1. rhombohedral InCu3O2 (R-3m), at 15 GPa: GGA-PBEsol volume per atom 13.0 Å³ per atom
2. SnO2 (Pbca): r2SCAN+SOC computed energy gap 2.03 eV [experimental value: SnO2 (phase not stated): band gap 3.5 eV (before swift heavy ion irradiation)]
3. trigonal LiScSSe (P3m1): r²SCAN average electron effective mass 1.11 m₀
4. rhombohedral Pb3ZnS3Te (R3m): TASK average electron effective mass 0.53 m₀
5. trigonal Hg2Mg4S3Se3 (P3m1): GW (G0W0@r2SCAN) computed Eg (direct) 1.945 eV
6. orthorhombic Nb3Ru2Mo (Amm2): r²SCAN theoretical density 9.928 g/cm³, average nearest-neighbour interatomic distance 2.673 angstrom, lattice parameter along the a axis 4.532 angstrom, lattice parameter b 4.449 angstrom, c-axis lattice parameter 9.569 angstrom, average distance from the Ru site to its 8 nearest neighbors 2.771 angstrom
7. trigonal SrCa2F6 (P-31m), (0001) in-plane biaxial strain of +1.6%, no out-of-plane cell relaxation: LDA (VWN) computed energy gap 6.21 eV
8. rhombohedral Li2TlAsBr6 (R-3): DD-r2SCANH computed energy gap 4.01 eV
9. tetragonal ordered Hf0.5Ti0.5Te2 (I-4m2): optB88-vdW density of states N(E) averaged over approximately EF ± 0.4 eV 0.642 states/eV per atom
10. TiTa2Al4 (I4/mmm): r²SCAN ΔEf -0.27 eV/atom
11. monoclinic BiSb3S4TeSe (Cm): r2SCAN+rVV10 (remark: doubtful: it includes the strain energy of another functional's geometry) ΔEf -0.32 eV/atom
12. trigonal TaNbC (P31m): r2SCAN+SOC ΔEf -0.65 eV/atom
13. Hf2TaIr (P4/mmm): optPBE-vdW volume per atom 18.9 Å³ per atom
14. trigonal AuPt2 (P-3m1): PET-OMAD-S (machine-learned potential) B0 230 GPa
15. orthorhombic Ir2AgZn4 (Cmmm): GGA-PBEsol electrical resistivity at 300 K 5.7 micro-ohm cm
16. tetragonal PdRh2 (I4/mmm): r²SCAN phonon-limited in-plane resistivity ρab at 300 K 11.05 micro-ohm cm, phonon resistivity ρph parallel to c at T = 300 K 12.66 micro-ohm cm, EPC constant λ 0.519, electronic mean free path ℓ at 300 K 4.313 nm
17. hexagonal PdAgC2 (P63/mmc): GGA-PBEsol elastic stiffness coefficient c33 450.0 GPa, elastic stiffness coefficient c44 28.17 GPa, polycrystalline Poisson's ratio ν (Hill average) 0.398, isotropic aggregate VP 5.190 km/s, vt (polycrystal) 2.141 km/s, Debye temperature from elastic constants 312.4 K
18. hexagonal SrCo3Ga2 (P6/mmm): AM05 ΔEf -0.13 eV/atom
19. ScKSe2 (R3m): GGA-PBEsol volume per atom 27.8 Å³ per atom
20. ScSb (P63/mmc), at 2 GPa: N12 volume per atom 23.7 Å³ per atom [experimental value: ScSb (Fm-3m) at ambient pressure: volume 24.87 Å³/atom (diffraction)]
21. NaCaSb (F-43m): mBEEF volume per atom 33.7 Å³ per atom
22. monoclinic In4BAs2PSb2 (Cm): mBEEF (remark: doubtful: it includes the strain energy of another functional's geometry) alloy formation enthalpy from the Cm parent compounds In4BAs3Sb2 and In4BP3Sb2 3.791 meV/atom
23. YZrN2 (R-3m): r²SCAN volume per atom 13.1 Å³ per atom
24. tetragonal Ti2Cu2Si2AsP (P4mm): r2SCAN-L volume per atom 14.2 Å³ per atom